According to HSEsol, alamosite (lead metasilicate) has a length of lattice vector a of 11.194 Å, a b lattice parameter of 7.014 Å, a cell length c of 12.943 Å and a lattice parameter β of 119.80 degrees. In the lab, it shows a = 11.195, b = 7.037 Å (single crystal, single-crystal X-ray diffraction, on the paper's own axes).
According to vdW-DF2, monoclinic rubidium tetrachloroaurate (space group C2/c, #15) has a length of lattice vector a of 12.534 Å, a b lattice parameter of 5.891 Å, a cell length c of 10.225 Å and a lattice parameter β of 102.03 degrees. Measurements on it find b = 5.902 Å (crystal structure determination, on the paper's own axes).
At the PBE level, rhombohedral silver orthoperiodate (space group R-3c, #167) shows a length of lattice vector a of 6.004 Å and a cell length c of 32.904 Å. When Ag5IO6 (R-3c) is measured, a = 5.937, c = 32.147 Å (diffraction).
At the B3LYP level, melilite-type Sr2CdGe2OS6 shows a length of lattice vector a of 9.819 Å and a cell length c of 6.353 Å. Experimentally, it has a = 9.592 Å (tetragonal).
According to vdW-DF2, zinc-blende boron antimonide has a length of lattice vector a of 5.387 Å.
According to BLYP, cubic Cd4As2Br3 (space group Pa-3, #205) has a length of lattice vector a of 13.296 Å. Experiment gives it a = 12.625 Å (150 K, diffraction).
At the AM05 level, L10 PtHg shows a length of lattice vector a of 2.974 Å and a cell length c of 3.863 Å. When PtHg (P4/mmm) is measured, a = 2.971, c = 3.825 Å (diffraction).
According to rVV10, cubic silicon tetraiodide (space group Pa-3, #205) has a length of lattice vector a of 11.801 Å. When it is measured, a = 11.9 Å (cubic, DI_1 type, single crystal).
At the PBE level, zircon-type LuVO4 (space group I41/amd) shows a length of lattice vector a of 7.105 Å and a cell length c of 6.259 Å. Experiment gives it a = 7.026, c = 6.231 Å (zircon).
At the RPBE level, CaC2-type barium carbide shows a length of lattice vector a of 4.469 Å and a cell length c of 7.300 Å. Measurements on BaC2 (I4/mmm) find a = 4.39, c = 7.04 Å (tetragonal CaC2 type).
According to revPBE, cattierite (cobalt disulfide) has a length of lattice vector a of 5.548 Å. As measured, it has a = 5.524 Å (pyrite).
According to r2SCAN+D4, hexagonal lanthanum bromide has a length of lattice vector a of 8.008 Å and a cell length c of 4.512 Å. Experiment gives LaBr3 (P63/m) a = 7.971, c = 4.522 Å.
According to LAK, cubic barium stannate has a length of lattice vector a of 4.171 Å. Experiment gives it a = 4.112 Å (cubic perovskite).
At the HSEsol level, monoclinic cobalt diphosphide (space group P21/c, #14) shows a length of lattice vector a of 5.458 Å, a b lattice parameter of 5.467 Å, a cell length c of 5.519 Å and a lattice parameter β of 115.60 degrees. In the lab, it shows a = 5.55, b = 5.54, c = 5.61 Å (powder, on the paper's own axes).
At the revPBE level, monoclinic mercurous sulfate (space group P2/c, #13) shows a length of lattice vector a of 6.354 Å, a b lattice parameter of 5.000 Å, a cell length c of 9.363 Å and a lattice parameter β of 88.39 degrees. In the lab, Hg2SO4 (P2/c) shows a = 6.28, b = 4.427, c = 8.367 Å (X-ray diffraction, on the paper's own axes).
At the r2SCAN+D4 level, monoclinic beryllium hexaaluminate (space group P21/c, #14) shows a length of lattice vector a of 8.901 Å, a b lattice parameter of 13.784 Å, a cell length c of 9.529 Å and a lattice parameter β of 90.03 degrees.
According to revPBE+D3, CoP (space group Pnma) has a length of lattice vector a of 4.977 Å, a b lattice parameter of 3.203 Å and a cell length c of 5.439 Å. Measurements on CoP (Pnma) find a = 5.076, b = 3.281, c = 5.599 Å (diffraction, on the paper's own axes).
According to vdW-DF2, monoclinic WO3 (space group P21/c) (remark: it relaxed far from the starting structure) has a length of lattice vector a of 7.522 Å, a b lattice parameter of 7.714 Å, a cell length c of 10.846 Å and a lattice parameter β of 133.14 degrees. In the lab, it shows a = 7.297, b = 7.528, c = 7.68 Å (monoclinic, powder, P21/n setting, XRD Rietveld refinement, on the paper's own axes).
According to r2SCAN0, hexagonal strontium hexaferrite (space group P63/mmc, #194) has a length of lattice vector a of 5.861 Å and a cell length c of 22.896 Å. Experimentally, it has a = 5.88 Å.
According to LDA, wolframite-type manganese molybdate has a length of lattice vector a of 4.451 Å, a b lattice parameter of 5.407 Å, a cell length c of 4.744 Å and a lattice parameter β of 91.19 degrees.
At the rVV10 level, D03 triiron aluminide shows a length of lattice vector a of 5.752 Å. Measurements on Fe3Al (Fm-3m) find a = 5.789 Å (DO3, 298 K).
At the r2SCANh level, MnIrSn (space group F-43m) shows a length of lattice vector a of 6.147 Å. When MnIrSn (F-43m) is measured, a = 6.182 Å (diffraction).
According to optB86b-vdW, Ti2GaN (space group P63/mmc) has a length of lattice vector a of 2.996 Å and a cell length c of 13.238 Å. In experiments on it, a = 3.003 Å (hexagonal).
According to r2SCANh, rhombohedral rhenium trichloride (space group R-3m, #166) has a length of lattice vector a of 10.252 Å and a cell length c of 21.837 Å. As measured, ReCl3 (R-3m) has a = 10.27, c = 20.37 Å.
According to PBEsol, β-tungsten oxide (W10O29) has a length of lattice vector a of 12.071 Å, a b lattice parameter of 3.782 Å, a cell length c of 23.650 Å and a lattice parameter β of 94.43 degrees. Experimentally, it has a = 12.08, b = 3.782, c = 23.62 Å (polycrystal, powder X-ray diffraction, on the paper's own axes).
According to r2SCAN, CsSnI3 (space group Pnma) (remark: it relaxed far from the starting structure) has a length of lattice vector a of 8.866 Å, a b lattice parameter of 12.431 Å and a cell length c of 8.581 Å. Measurements on it find a = 10.35, b = 4.763, c = 17.684 Å (300 K, diffraction, on the paper's own axes).
According to PBE, thenardite-type silver sulfate has a length of lattice vector a of 5.688 Å, a b lattice parameter of 11.834 Å and a cell length c of 12.268 Å. Measurements on it find a = 5.796, b = 10.224, c = 12.667 Å (diffraction, on the paper's own axes).
According to BLYP, FeSi-type osmium monosilicide has a length of lattice vector a of 4.896 Å. In experiments on it, a = 4.729 Å (cubic FeSi type, 300 K).
At the PBE+D3 level, AlB2-type titanium diboride shows a length of lattice vector a of 3.004 Å and a cell length c of 3.181 Å. Experiment gives it a = 3.028, c = 3.228 Å.
At the r2SCAN+D4 level, Ti2InC MAX phase shows a length of lattice vector a of 3.125 Å and a cell length c of 14.098 Å. Experimentally, it has a = 3.13, c = 14.06 Å (MAX phase).
According to rVV10, TiOCl (space group Pmmn) has a length of lattice vector a of 3.275 Å, a b lattice parameter of 4.019 Å and a cell length c of 7.465 Å. In the lab, TiOCl (Pmmn) shows a = 3.789 Å (orthorhombic layered, 293 K, powder x-ray diffraction, on the paper's own axes).
According to r2SCAN+D4, orthorhombic Ba4Ru3O10 (space group Cmce, #64) has a length of lattice vector a of 5.764 Å, a b lattice parameter of 13.239 Å and a cell length c of 13.066 Å. Experimentally, it has a = 5.776, b = 13.271, c = 13.083 Å (single crystal, 295 K, single-crystal X-ray diffraction, on the paper's own axes).